Computed values

PBEsol gives ordered Mg0.25Cd0.75Te (Pc) an energy relative to the I-42m ordering of -0.309 meV/atom. In experiments on unstrained Cs2KTiF6 (Fm-3m), the volume is 18.93 Å³/atom (diffraction). PET-OMat-S (machine-learned potential) predicts that Cs2KTiF6 (Fm-3m) (under biaxial strain of -1.5% in the (111) plane) has a volume of 19.5 A^3/atom. PBEsol predicts that Nb3Co2Al3 (P-62m) has a B0 of 169 GPa. Experimentally, Si (diamond, Fd-3m) has a refractive index of 3.44 (at 2500 nm). r2SCAN+D4 predicts that simple hexagonal elemental silicon (unrelaxed symmetry: Cmcm) (remark: doubtful: differences from other cells or methods may come from unequal k-meshes, smearings or other settings) has a spectral reflectance at 589 nm of 60.30 %, a refractive index n (λ = 589 nm) of 2.984 and an imaginary part of the refractive index at 589 nm of 3.768. SOGGA predicts that La6Co2Ni (P-31m) has an enthalpy of formation of -0.04 eV per atom. rev-vdW-DF2 gives Ge5Se6 (R-3m) (keeping the Sn5Se6 lattice) a computed bandgap of 0.00 eV. r2SCAN+D3(BJ) gives lutetium sesquisulfide (R-3m) (under biaxial strain of +1% in the (0001) plane) a volume of 25.4 A^3/atom. PBEsol gives NbPd4Au3 (I4/mmm) an enthalpy of formation of -0.26 eV per atom.